ordered Cd$_{0.5}$Zn$_{0.5}$Te (No. 115) was studied in r²SCAN, where its theoretical band gap equals 1.4 eV.

PbBi5 (P-62m) (at 6 GPa) was studied in WC, where its theoretical band gap equals 0.0 eV.

NaBiHf$_2$O$_6$ (No. 99) was studied in GGA-PBE (remark: doubtful), where its effective mass of electrons equals 0.98 m_0.

Within HSE06@PBE, ordered Mg$_{0.5}$Zn$_{0.5}$Te (No. 156) is found to have a theoretical E$_g$^dir of 2.304 eV.

Within GGA-PBE, Te2Ta2Se9 (Fdd2) is found to have an effective mass of electrons of 0.81 m_0.

Fe$_2$Sb (No. 129) was studied in GGA-PBEsol, where its DOS within ~0.2 eV of E$_F$ equals 0.819 states/eV per atom, its spin polarization P close to the Fermi level equals -31.77 % and its maximum local spin moment equals 2.500 Bohr magnetons.

Within MACE-MPA-0 (machine-learned potential), InTaO$_4$ (No. 115) is found to have an E$_f$ of -2.4 eV atom⁻¹.

Ba$_4$Mg$_3$CoF$_{16}$ (No. 8) was studied in PBE+U, where its maximum local spin moment equals 2.800 Bohr magnetons.

Within DFT-LDA, fcc Co is found to have a DOS within ~0.2 eV of E$_F$ of 1.220 states/eV per atom, a mean carrier speed at the Fermi energy of 3.564 10⁵ m/s, a spin polarization P close to the Fermi level of -73.71 % and a maximum local spin moment of 1.657 Bohr magnetons. Experiment gives Co (cubic close-packed (fcc), nanocrystalline, Fm-3m) an ordered moment of 1.8 μB (film, 21.6 nm, for Co, 300 K, SQUID magnetometry).

Within MACE-MPA-0 (machine-learned potential), Cd$_3$Ga$_2$O$_6$ (No. 160) (remark: without LO-TO splitting) is found to have an ω$_{max}$(Γ) of 548 cm-1.

Zr$_3$Nb$_2$Al$_3$ (No. 193) was studied in PET-OMAD-S (machine-learned potential), where its lowest zone-center optical phonon frequency (negative if imaginary) equals 48.40 cm-1.

Within SevenNet-0 (machine-learned potential), α-GaPO$_4$ (No. 152) (-2.4% biaxial strain in the (0001) plane) is found to have an atomic volume of 13 Å^3/atom. Experiment gives unstrained GaPO4 (P3121) a volume of 12.74 Å³/atom (293 K, diffraction).

Within GGA-PBE, Cu is found to have an atomic volume of 12 Å^3/atom. Experimentally, it has a volume of 11.58 Å³/atom (diffraction).

Within GGA-PBEsol, Cs$_2$S$_3$ (No. 36) is found to have a lattice parameter along the a axis of 7.564 Å, a b-axis length of 10.98 Å, a c of 7.934 Å, a ρ$_{calc}$ of 3.649 g/cc, a mean distance to the closest neighbouring atom of 2.607 Å and a d$_{min}$(S–first shell) of 2.090 Å. In the lab, it shows a = 7.712, b = 10.939, c = 8.111 Å (diffraction, on the paper's own axes) and a density of 3.47 g/cm³.

Zn$_6$SSe$_5$ (No. 156) was studied in GGA-PBE, where its effective mass of electrons equals 0.11 m_0.

Within GFN1-xTB (tight binding), Ge3Si (P-4m2) (remark: without LO-TO splitting) is found to have an ω$_{max}$(Γ) of 319 cm-1.